- cubic ZnS, biaxially strained by +1% in the (110) plane: Stillinger-Weber (force field) volume 19.9 Å³/atom [expt.: unstrained ZnS (F-43m): volume 19.84 Å³/atom (diffraction)]
- Ti$_2$Ni$_3$ (space group #12): r²SCAN-L volume 12.7 Å³/atom